Simulation summary

DFT (r2SCAN) predicts that ZrTi3O8 (space group P-4m2) (-3.6% biaxial strain in the (110) plane) has an a-axis length of 3.854 Å, a unit-cell edge length c of 9.537 Å, a mass density of 4.265 g/cc, a mean distance to the closest neighbouring atom of 1.951 Å, a minimum first-shell distance around Ti of 1.935 Å and a longest Ti bond length in the first coordination shell of 1.960 Å.

DFT (PBEsol) predicts that IrNi2GeSi2 (space group Pmm2) (at 4 GPa) has an a-axis length of 2.944 Å, a b-axis lattice constant of 3.449 Å, a unit-cell edge length c of 14.54 Å, a mass density of 9.862 g/cc, a mean distance to the closest neighbouring atom of 2.322 Å and an average of the 10 shortest interatomic distances from the Ir site of 2.611 Å.

PBE+D3(BJ) predicts that Mo₂S₃Se (space group R3m) has an a-axis length of 3.183 Å, a unit-cell edge length c of 36.38 Å, a mass density of 5.726 g/cc, a mean distance to the closest neighbouring atom of 2.421 Å, a minimum first-shell distance around S of 2.396 Å and a longest S bond length in the first coordination shell of 2.407 Å.

DFT (PBEsol) gives NaYBi₆ (space group P4/mmm) (under biaxial strain of -3% in the (001) plane) an a-axis length of 4.681 Å, a unit-cell edge length c of 10.38 Å, a mass density of 9.973 g/cc, a mean distance to the closest neighbouring atom of 3.310 Å, a minimum first-shell distance around Y of 3.310 Å and a longest Y bond length in the first coordination shell of 3.485 Å.

DFT (PBE) gives CuGaAsCl (space group I212121) (-0.8% biaxial strain in the (100) plane) an a-axis length of 5.840 Å, a b-axis lattice constant of 5.911 Å, a unit-cell edge length c of 10.67 Å, a mass density of 4.394 g/cc, a mean distance to the closest neighbouring atom of 2.413 Å and a minimum first-shell distance around Ga of 2.412 Å.

DFT-LDA predicts that hcp lanthanum metal has an a-axis length of 3.566 Å, a unit-cell edge length c of 5.915 Å, a mass density of 7.082 g/cc, a mean distance to the closest neighbouring atom of 3.566 Å, a minimum first-shell distance around La of 3.566 Å and a longest La bond length in the first coordination shell of 3.604 Å. In the lab, La (α-La type, P63/mmc) shows a density of 6.15 g/cm³ (298 K).

DFT (PBEsol) predicts that stannous sulfide (space group Pnma) (under biaxial strain of -0.8% in the (010) plane) has an a-axis length of 11.05 Å, a b-axis lattice constant of 4.008 Å, a unit-cell edge length c of 4.195 Å, a mass density of 5.390 g/cc, a mean distance to the closest neighbouring atom of 2.620 Å and a minimum first-shell distance around Sn of 2.620 Å. Experiment gives SnS (orthorhombic, Pnma) a = 4.329 Å (a, setting, XRD, on the paper's own axes). Experiment gives unstrained SnS (Pnma) a density of 5.08 g/cm³ (288 to 298 K).

DFT (PBE) gives Sn₃GeO₈ (space group C2/m) an a-axis length of 9.440 Å, a b-axis lattice constant of 6.328 Å, a unit-cell edge length c of 4.767 Å, a mass density of 6.494 g/cc, a mean distance to the closest neighbouring atom of 1.990 Å and a conventional-cell β of 90.23 °.